Task: estimate the DFT-HSE06 result for BaRhPb3 [I4mm].
Answer: average volume per atom 28.9 Å^3/atom

Task: estimate the HSE12 result for monoclinic Cu2SiS3 (-1.5% (001) biaxial strain).
Answer: computed direct gap E_g,dir 2.892 eV and hole effective mass (harmonic mean over directions) 0.712 m_e
As measured, unstrained Cu2SiS3 (Cc) has a band gap of 2.56 eV (powder).

Task: estimate the HISS result for V6MnCo [Cmmm] (P4/mmm order).
Answer: DOS within ~0.4 eV of E_F 0.680 states/eV per atom

Q: What does DFT-HSE06 give for tetragonal Ag2CuAl3 [P4/mmm, No. 123]?
A: The computed E_gap is 0.00 eV.

Q: What does DFT-r2SCAN give for cubic ScOs2 [Fd-3m, No. 227] (keeping the NpOs2 lattice)?
A: The DOS within ~0.2 eV of E_F is 1.035 states/eV per atom, the Voigt–Reuss–Hill shear modulus is 20.80 GPa, the VRH-averaged elastic modulus E is 60.01 GPa, the stiffness matrix element C11 is 177.6 GPa, the stiffness matrix element C12 is 173.6 GPa and the stiffness matrix element C44 is 60.08 GPa.

Task: estimate the DFT-PBEsol result for orthorhombic SmYCo [Immm, No. 71] (-0.5% (100) biaxial strain) (remark: doubtful).
Answer: unit-cell edge length a 3.688 angstrom, lattice parameter b 6.790 angstrom, unit-cell parameter c 11.62 angstrom, volumetric mass density 6.808 g/cm3, ⟨d_NN⟩ 2.602 angstrom and distance from yttrium to the closest atom in its first coordination shell 2.754 angstrom

Q: What does LAK give for tetragonal V4Mo3Ru [P4/mmm, No. 123] (remark: doubtful: it includes the strain energy of another functional's geometry)?
A: The heat of formation is -0.20 eV/atom.

Task: estimate the DFT-PBEsol result for monoclinic Cd2Pt6Si [C2/m, No. 12].
Answer: heat of formation -0.35 eV/atom

Task: estimate the DFT-r2SCAN result for cubic VCu3 [Fm-3m, No. 225].
Answer: volumetric mass density 8.429 g/cm3, ⟨d_NN⟩ 2.491 angstrom, unit-cell edge length a 5.753 angstrom and average of the 12 shortest interatomic distances from the Cu site 2.619 angstrom

Task: estimate the DFT-HSE06 result for delta′-niobium nitride [P63/mmc, No. 194].
Answer: average volume per atom 10.4 Å^3/atom
In the lab, it shows a volume of 10.55 Å³/atom (diffraction).

Q: What does DFT-r2SCAN give for hexagonal barium titanium selenide (BaTiSe3) [P63/mmc, No. 194] (+1% uniaxial deformation along [0001])?
A: The average volume per atom is 26.5 Å^3/atom.

Task: estimate the DFT-PBEsol result for tetragonal Hf2TiGe2 [P4/mbm, No. 127].
Answer: lowest q = 0 optical phonon frequency ν_opt (minus sign if imaginary) 86.97 1/cm

Task: estimate the HSE06+D3(BJ) result for triclinic C5H4N2O3S2 [P-1, No. 2].
Answer: computed direct gap E_g,dir 3.444 eV

Q: What does DFT-HSE06 give for MgTi2Pt9 [P4/mmm]?
A: The DOS within ~0.4 eV of E_F is 0.411 states/eV per atom.

Q: What does r2SCAN+D3(BJ) give for C28H32CdO9 [C2] (at 1.5 GPa)?
A: The computed E_gap is 2.97 eV.

Task: estimate the DFT-PBEsol result for trigonal Cd2MgSSe2 [P-3m1, No. 164].
Answer: stiffness matrix element C13 50.17 GPa, stiffness matrix element C33 118.8 GPa, stiffness matrix element C44 39.02 GPa, median photon energy of the optical transitions 4.402 eV, VRH Poisson's ratio 0.281 and aggregate compressional wave velocity V_P 4.593 km s⁻¹

Q: What does MACE-MPA-0 (machine-learned potential) give for hexagonal scandium monotelluride (ScTe) [P63/mmc, No. 194] (+2% (0001) biaxial strain)?
A: The total energy per atom referenced to zero strain is 3.881 meV atom⁻¹ and the mean in-plane stress σ_∥ (positive = tensile) is 1.229 GPa.

Q: What does TPSS give for monoclinic InGaAl8As4P6 [Pm, No. 6]?
A: The absorption edge at α = 10 μm⁻¹ is 3.016 eV, the R at 589 nm is 29.52 %, the n at 589 nm is 3.379, the optical extinction coefficient at a wavelength of 589 nm is 0.015, the n at 193 nm is 1.322 and the optical extinction coefficient at a wavelength of 193 nm is 2.737.

Task: estimate the DFT-HSE06 result for AgCu3Zn4 [P4/mmm].
Answer: DOS within ~0.2 eV of E_F 0.206 states/eV per atom

Task: estimate the DFT-HSE06 result for Zn2MoO4 [C2/c] (+2.4% uniaxial strain along [010]).
Answer: computed E_gap 1.17 eV

Q: What does GAM give for stannite-type copper zinc germanium selenide (+3% uniaxial deformation along [110])?
A: The average volume per atom is 24.4 Å^3/atom.
In the lab, unstrained Cu2ZnGeSe4 (I-42m) shows a volume of 21.73 Å³/atom (diffraction).

Task: estimate the DFT-PBEsol result for cubic MgZrNi4 [F-43m, No. 216].
Answer: bulk modulus B 169 GPa

Task: estimate the rVV10 result for ZrTaSTe3 [P3m1] (+3% biaxial strain in the (0001) plane, other dimensions held).
Answer: DOS within ~0.2 eV of E_F 0.717 states/eV per atom, total energy per atom referenced to zero strain 15.07 meV atom⁻¹ and mean in-plane stress σ_∥ (positive = tensile) 2.833 GPa

Q: What does OFR2 give for β-oxygen (O) (remark: doubtful: it includes the strain energy of another functional's geometry)?
A: The E − E(C2/m) is 4.63 meV atom⁻¹.

Q: What does DFT-r2SCAN give for monoclinic Sc2Ge2Te7 [C2/m, No. 12]?
A: The average volume per atom is 35.1 Å^3/atom.

Task: estimate the DFT-PBEsol result for tetragonal Al4GaSb5 [I-4, No. 82].
Answer: stiffness matrix element C13 39.93 GPa, stiffness matrix element C33 80.57 GPa, stiffness matrix element C44 37.23 GPa, VRH Poisson's ratio 0.269, estimated Vickers hardness (empirical correlation) 4.410 GPa and aggregate compressional wave velocity V_P 4.545 km s⁻¹

Q: What does DFT-HSE06 give for YScO3 [Pnma]?
A: The absorption edge at α = 10 μm⁻¹ is 6.660 eV, the R at 589 nm is 11.21 %, the n at 589 nm is 2.007, the optical extinction coefficient at a wavelength of 589 nm is 0.000, the n at 193 nm is 2.681 and the optical extinction coefficient at a wavelength of 193 nm is 0.027.

Task: estimate the r2SCAN-L result for rhombohedral In2Ga2AsSb3 [R-3m, No. 166] (under uniaxial strain of -2.25% in the [0001] direction, other dimensions fixed) (remark: doubtful).
Answer: DOS within ~0.2 eV of E_F 0.591 states/eV per atom

Q: What does LAK give for tetragonal Co4AgAl5 [P4/mmm, No. 123] (remark: doubtful)?
A: The DOS within ~0.2 eV of E_F is 0.430 states/eV per atom.

Q: What does WC give for trigonal NiCu10Al3 [P3m1, No. 156]?
A: The DOS within ~0.4 eV of E_F is 0.416 states/eV per atom.

Task: estimate the HLE16 result for triclinic In3Ga3NP4As [P1, No. 1] (-0.75% (010) biaxial strain).
Answer: computed E_gap 0.91 eV

Q: What does DFT-r2SCAN give for Pt4Mn3Fe [I4/mmm] (on the lattice of Ni4Mn3Fe) (remark: doubtful: it relaxed to a cell whose proportions differ from the given one's by over 8%)?
A: The bulk modulus B is 412 GPa.